Calculated properties

1. tetragonal Pt₂Ta (space group I4/mmm): mTASK computed band gap 0.00 eV
2. orthorhombic AlAuSSe (space group I2₁2₁2₁): hybrid DFT (HSE06) electron effective mass 0.17 m_e
3. orthorhombic GaIn₂Ir₃Hf₃Mg₃ (space group Imm2): DFT (PBEsol) (remark: doubtful) hole mass (harmonic mean over directions) 0.581 m_e
4. tetragonal Ga₃AgAs₂Se₂ (space group P4̄m2), biaxially strained by -1.2% in the (110) plane: DFT (r2SCAN) lowest optical phonon at the zone centre (negative if imaginary) 29.22 cm⁻¹
5. n = 2 Ruddlesden–Popper Hf₂Ba₃S₇: DFT (r2SCAN) electron effective mass 0.28 m_e
6. orthorhombic Si₇C (space group Pmm2), in the unit cell of Ge₇C: SCAN (remark: doubtful: the gap is so narrow that the bands may be crossed or inverted) computed smallest direct gap 0.083 eV
7. orthorhombic VNbB₄ (space group Pmmm), (1+1) SL: MS2 formation energy -0.68 eV/atom
8. tetragonal Mn₂BaSb₂ (space group I4/mmm): PBEsol+SOC (remark: not the ground state) magnetic moment 1.41 μB/atom
9. hexagonal Sr₃Mg₃As₄P₂ (space group P6̄2m): DFT (LDA) (remark: doubtful: the cells may differ in a second way, such as a distortion that only some of them made, so their differences needn't come from the stated change) volume 23.7 Å³/atom
10. rhombohedral GaAl₂B₆ (space group R3̄m): WC (remark: doubtful: it includes the strain energy of another functional's geometry) energy of mixing from AlB2 and GaB2 in the P6/mmm structure 13.05 meV/atom
11. orthorhombic GaCl (gallium monochloride) (space group Cmcm), ε_[001] = -0.8%, uniaxial: r²SCAN+D3(BJ) (remark: doubtful: it relaxed to a cell whose proportions differ from the given one's by over 8%) computed smallest direct gap 1.194 eV
12. w-aluminum nitride, [0001]–[11̄00] shear strain: +2.25%: DFT (PBEsol) lowest optical phonon at the zone centre (negative if imaginary) 235.2 cm⁻¹, mean lattice thermal conductivity at 300 K 305.2 W/(m K), lattice thermal conductivity across the c axis at 300 K 317.2 W/(m K), lattice thermal conductivity along the c axis at 300 K 281.2 W/(m K), mean lattice thermal conductivity at 300 K with a single isotope of each element 305.5 W/(m K) [measured: unstrained AlN (P63mc): thermal conductivity = 260 W/(m K) (substrate ceramic); unstrained AlN (hexagonal, P63mc): thermal conductivity = 285 W/(m K); unstrained AlN (wurtzite, P63mc): thermal conductivity = 180 W/(m K) (ceramic)]
13. tetragonal Ti₅ZrN₆ (space group P4/mmm): vdW-DF3-opt1 density of states within about 0.4 eV of the Fermi level 0.408 states/eV per atom
14. orthorhombic GaInPAs (space group Pmm2): PET-OMAD-S (machine-learned potential) (remark: without LO-TO splitting) highest zone-center phonon 315 cm-1
15. monoclinic Co₃KCs₂Se₆ (space group C2/m), biaxially strained by -2.4% in the (100) plane: hybrid DFT (HSE06) lattice constant a 6.507 Å, lattice constant b 10.86 Å, lattice constant c 7.801 Å, density 5.939 g/cm³, mean distance to the nearest neighbour 2.639 Å, shortest distance from Se to its first shell of neighbours 2.412 Å
16. MgO (space group Fm-3m): DD-r²SCANH computed smallest direct gap 8.504 eV [measured: band gap = 7.8 eV]